When Ti3MoS7Se [P3m1] (uniaxial [11-20] strain of +3.6%, laterally clamped) is calculated with WC (remark: doubtful), the density of states within about 0.4 eV of the Fermi energy is 0.337 states/eV per atom. As measured, Nb2O5 (α) has an electron mass of 4 m_e (oxygen-deficient, n-type, Seebeck effect). When R-niobium(V) oxide (uniaxial strain ε = +2% along [100]) is calculated with DFT (PBEsol), the average electron effective mass is 0.56 mₑ. When In2BAlN4 [I-4] is calculated with WC, the computed lowest direct bandgap is 1.594 eV. We ran DFT (PBE) on HfZrNb3CN4 [Imm2] and found that its average volume per atom is 11.4 Å³/atom. When NaAuTe [P63/mmc] (uniaxial strain ε = -1% along [0001]) is calculated with B3LYP, the computed energy gap is 0.59 eV. As measured, SnO2 (P42/mnm) has a highest zone-centre phonon of 779.2 cm⁻¹ (rutile, powder, Raman). When rutile tin dioxide is calculated with PET-MAD-S 1.6 (machine-learned potential) (remark: without LO-TO splitting), the highest-frequency Γ mode without LO–TO splitting is 760 1/cm. When HfTeF2 [P4/mmm] ((001) in-plane biaxial strain of -2%) is calculated with DFT (PBE), the computed energy gap is 0.00 eV. We ran revPBE+D3(BJ) on cadmium telluride [P63/mmc] and found that its density of states within about 0.2 eV of the Fermi energy is 0.197 states/eV per atom, its mean magnitude of the group velocity on the Fermi surface is 4.998 10⁵ m/s and its relative energy vs. the wurtzite polymorph is 50.06 meV/atom. When a 2D form of BiSbSe2Te is calculated with PBE0@PBE, the computed energy gap is 1.95 eV. When ordered In0.5Ga0.5S0.5Se0.5 [P-6m2] ((0001) in-plane biaxial strain of -0.75%) is calculated with r2SCAN+D4, the strain energy is 0.987 meV/atom and the average of the two in-plane principal stresses (tension taken as positive) is -0.838 GPa. We ran DFT (r2SCAN) on cubic cobalt hexafluorozirconate ((110) in-plane biaxial strain of +2%) and found that its total magnetic moment per atom is 0.38 μB/atom. When ZnSnO2 [P4mm] is calculated with rev-vdW-DF2, the ΔHf is -1.27 eV/atom. When TeSe5 [C2] (+1% biaxial strain in the (010) plane) is calculated with DFT (PBEsol), the lattice parameter along the a axis is 12.77 Å, the b-axis lattice constant is 4.030 Å, the c is 7.182 Å, the calculated density is 5.641 g/cc, the ⟨dNN⟩ is 2.489 Å and the min. Se–1NN distance is 2.441 Å. When VTiNbO6 [Cm] ((001) in-plane biaxial strain of +3%) is calculated with DFT (PBE), the lattice parameter along the a axis is 14.95 Å, the b-axis lattice constant is 3.112 Å, the c is 4.646 Å, the calculated density is 4.420 g/cc, the ⟨dNN⟩ is 1.953 Å and the min. O–1NN distance is 1.861 Å. In the lab, VN (Fm-3m) shows a shear modulus of 159 GPa (isotropic average) and a Young's modulus of 380 GPa (cubic, 298 K). In the lab, VN (cubic, Fm-3m) shows a C11 of 537 GPa (epitaxial single-crystal film on MgO(001), 2.6 um thick, SAW velocity directional variation) and a C12 of 142 GPa (epitaxial single-crystal film on MgO(001), 2.6 um thick, SAW velocity directional variation). When vanadium nitride [Fm-3m] is calculated with DFT-LDA, the DOS(EF) is 0.834 states/eV per atom, the mean magnitude of the group velocity on the Fermi surface is 4.679 10⁵ m/s, the G_VRH is 189.0 GPa, the E_Hill is 484.1 GPa, the elastic modulus C11 is 747.3 GPa and the elastic modulus C12 is 177.6 GPa. When cubic Ba2BiTaO6 [Fm-3m] (-0.75% uniaxial strain along [001]) is calculated with PET-MAD-S 1.6+D3(BJ) (machine-learned potential), the average volume per atom is 15.7 Å³/atom. In experiments on ScN (rock-salt, Fm-3m), the smallest direct gap is 2.1 eV. When h-scandium nitride [P63/mmc] (initially P63/mmc) is calculated with GW (G0W0@PBE), the computed lowest direct bandgap is 2.285 eV. When Hf3V2Se8Te2 [P3m1] (uniaxial strain ε = +0.75% along [1-100]) is calculated with PBE+D3(BJ), the average volume per atom is 22.9 Å³/atom. As measured, unstrained ZrO2 (Pca21) has a volume of 11.28 Å³/atom (diffraction). When ZrO2 [Pca21] (+3% uniaxial strain along [010]) is calculated with rigid-ion Morse (force field), the average volume per atom is 11.6 Å³/atom. We ran PET-OMat-S (machine-learned potential) on B2 ScRh [Pm-3m] and found that its bulk elastic modulus is 135 GPa. When YPdScO4 [I4mm] is calculated with DFT (PBE), the ΔHf is -2.47 eV/atom. When Hf3ZrS3Se5 [P3m1] (+1.2% biaxial strain in the (0001) plane) is calculated with PBE+D3(BJ), the orientationally averaged effective hole mass (harmonic average) is 0.262 mₑ, the strain energy is 3.026 meV/atom and the average of the two in-plane principal stresses (tension taken as positive) is 1.746 GPa. We ran GFN1-xTB (tight binding) on niobium disulfide [P-3m1] and found that its density of states within about 0.2 eV of the Fermi energy is 1.105 states/eV per atom and its mean magnitude of the group velocity on the Fermi surface is 2.090 10⁵ m/s. We ran DFT (PBEsol) on FePtNi2 [R-3m] and found that its lattice parameter along the a axis is 2.607 Å, its c is 24.64 Å, its calculated density is 12.65 g/cc, its ⟨dNN⟩ is 2.484 Å, its min. Ni–1NN distance is 2.443 Å and its distance from nickel to the furthest atom in its first coordination sphere is 2.651 Å. When AgAu2Sn [Pmm2] is calculated with DFT (PBEsol), the average volume per atom is 18.4 Å³/atom. We ran EAM (force field) on MoCo2 [Fd-3m] ((001) in-plane biaxial strain of +1.2%) and found that its strain energy is 2.601 meV/atom and its average of the two in-plane principal stresses (tension taken as positive) is 2.625 GPa. When Ag2CdPb [F-43m] is calculated with revPBE, the average volume per atom is 23.2 Å³/atom. When unstrained BaCl2 (α, Pnma) is measured, the refractive index is 1.736. We ran DFT (PBEsol) on orthorhombic barium chloride [Pnma] ((100) in-plane biaxial strain of +0.75%) and found that its lowest ω_opt(Γ) (< 0 if imaginary) is 30.78 1/cm, its one-third of the trace of the high-frequency dielectric tensor is 3.363 and its n_avg (long-wavelength limit, mean over directions) is 1.834. When TiCrO3 [R32] (+3% equibiaxial strain in (0001), other strain components zero) is calculated with DFT (PBE), the maximum atom-resolved spin moment is 2.222 μB, the strain energy is 23.65 meV/atom and the average of the two in-plane principal stresses (tension taken as positive) is 11.84 GPa. We ran DFT (PBEsol) on TaVC2 [P-6m2] and found that its average volume per atom is 11.8 Å³/atom. We ran WC on TiNb5N6 [Cmmm] and found that its density of states within about 0.4 eV of the Fermi energy is 0.471 states/eV per atom. We ran PET-OMat-S (machine-learned potential) on CoNiO2 [R-3m] (uniaxial [0001] strain of +1.5%, laterally clamped) and found that its strain energy is 1.870 meV/atom and its uniaxial stress (tension positive) is 4.160 GPa.